1. AlScLu₂O₆ (P4/mmm): MACE-MPA-0 (machine-learned potential) (remark: without LO-TO splitting) top zone-centre optical mode 857 cm⁻¹
2. BiTiO₃ (Pm3̄m): LDA (remark: without LO-TO splitting) top zone-centre optical mode 564 cm⁻¹
3. ZrGa₂BaO₆ (P4/mmm): PBEsol (remark: without LO-TO splitting) top zone-centre optical mode 784 cm⁻¹
4. PbGeC₂ (P4̄m2), fixed PbSiC₂ cell: LDA (remark: without LO-TO splitting) top zone-centre optical mode 712 cm⁻¹
5. cubic strontium titanate (Pm3̄m): PBE (remark: without LO-TO splitting) top zone-centre optical mode 511 cm⁻¹; vs expt.: highest zone-centre phonon 546 cm⁻¹ (cubic perovskite, earlier experimental reports)
6. indium monotelluride (R3m), fixed InSe cell: PET-MAD-S 1.6+D3(BJ) (machine-learned potential) (remark: without LO-TO splitting) top zone-centre optical mode 246 cm⁻¹
7. ZnRhLa₂ (P4/mmm): PET-OMat-S (machine-learned potential) (remark: without LO-TO splitting) top zone-centre optical mode 129 cm⁻¹
8. InGaTe2 (P-6m2): PET-OMat-S+D3(BJ) (machine-learned potential) (remark: without LO-TO splitting) top zone-centre optical mode 269 cm⁻¹